Static dielectric constant: theory against experiment

Li2GeO3 (Cmc21): calculated: PBE0 6.49; r2SCAN 6.41; LDA 6.56 | experiment: 9.5 (single crystal, SAW substrate); 6.36 (powder, Hakki-Coleman microwave resonator)
AlSb (F-43m): calculated: PBEsol 13.25; HSE06 11.3; LDA 13.09 | experiment: 11.21 (300 K, from infrared measurement); 11 (300 K); 12.04; 11.5
rhombohedral Bi2Te3: calculated: r2SCAN 73.9; r2SCAN+D4 73.4; r2SCAN+D3 74.6 | experiment: 360 (in the basal plane, 298 K, free-carrier (Drude) part separated, infrared reflectance oscillator fit); 75 (along c); 290 (in the basal plane)
CaNiSi2O6 (C2/c): calculated: r2SCAN+U, with HSE06's ε∞ 8.2; r2SCAN+U and HSE06 8.22 | experiment: 8.3 (monoclinic C2/c, ceramic, at 8-12 GHz, corrected for porosity); 9.05 (ceramic, at 1 MHz, 94.8% dense, not porosity corrected)
Mg3(BO3)2 (Pnnm): calculated: r2SCAN 7.1; PBEsol 7.52; HSE06+D3 6.93 | experiment: 7.2 (powder, microwave dielectric measurement)
rock-salt BaSe (Fm-3m): calculated: PBE 14.23; HSE06 12.5; LDA 13.48 | experiment: 10.7
α-TeO2: calculated: PBE 24.25 | experiment: 23.44 (paratellurite, single crystal, 300 K); 23.4 (single crystal, 298 K)
gamma-K2CO3: calculated: r2SCAN 6.17 | experiment: 4.96 (291 K, at 200 kHz); 5 (at 166 kHz)
cubic BP: calculated: r2SCAN 8.826; PBE 9.257; LDA 9.34 | experiment: 11 (zincblende, 300 K)
HgCl2 (Pnma): calculated: r2SCAN+rVV10 7.5 | experiment: 6.52; 6.5 (298 K, at 1 THz)
orthorhombic SrSnO3 (Pnma): calculated: r2SCAN 15.9 | experiment: 12 (ceramic)
monoclinic AlNbO4: calculated: PBEsol 12.89; r2SCAN 12.39; HSE06 12.3 | experiment: 12 (ceramic, at microwave frequency)